First-principles data

According to PET-MAD-S 1.6 (machine-learned potential), AlBSb2 (R3m) (+0.75% biaxial strain in the (0001) plane) has a volume of 24 Å³ per atom. At the DFT (PBE) level, LaYGa2S6 (R32) (at 15 GPa) shows a computed minimum direct energy gap of 0.751 eV. At the HSE06@PBE level, I-gold(I) bromide (I41/amd) shows a computed energy band gap of 2.3 eV. At the DFT (PBEsol) level, GdFe2Si2 (I4/mmm) shows a volume of 15 Å³ per atom. At the DFT (r2SCAN) level, HfMn6Sn6 (P6/mmm) (+1.5% uniaxial strain along [0001]) (remark: doubtful) shows a volume of 19 Å³ per atom. At the DFT (PBE) level, Li4AsH (I41/a) shows a low-frequency dielectric constant of 20. According to DFT (r2SCAN), Cs4Ge3S3 (Fmm2) has an a of 8.944 Å, a cell length b of 10.39 Å, a lattice parameter c of 15.89 Å, a volumetric mass density of 3.804 g/cm3, an average nearest-neighbor distance ⟨d_NN⟩ of 2.835 Å and a shortest center-to-vertex distance in the S coordination polyhedron of 2.212 Å. In experiments on unstrained HfO2 (P21/c), the volume is 11.53 Å³/atom (diffraction). According to DFT (PBEsol), HfO2 (hafnium oxide) (Pca21) (-2.4% biaxial strain in the (001) plane) has a volume of 11 Å³ per atom. At the GFN1-xTB (tight binding) level, SiGe7 (Amm2) shows a lowest optical phonon frequency at Γ (imaginary shown as negative) of 48.39 1/cm. According to vdW-DF2, LiPdGa2 (Fm-3m) (remark: without LO-TO splitting) has an ω_max(Γ) of 251 1/cm. At the DFT (PBE) level, ScFe5 (P6/mmm) (at 2 GPa) shows a relative volume variation of -1.370 %. At the DFT (r2SCAN) level, La2TiFeO6 (P4/mmm) (remark: doubtful: it includes the strain energy of another functional's geometry) shows an E_f of -3.2 eV per atom.